Simulation summary

compound  space group  experiment  functional  calculated band gap [eV]
Tl3SeBr  No. 62  -  HSE06+D3  1.13
yttrium oxyfluoride  No. 215  YOF (R-3m): band gap = 7.2 eV (powder)  r2SCAN meta-GGA  5.82
copper(I) iodide  No. 216  CuI (γ, zincblende, F-43m): band gap = 3.12 eV (0 K, direct)  DD-RSH-CAM with spin-orbit coupling  3.56
aluminum nitride  -  band gap = 6.0 eV (direct)  HSE06 hybrid DFT  5.63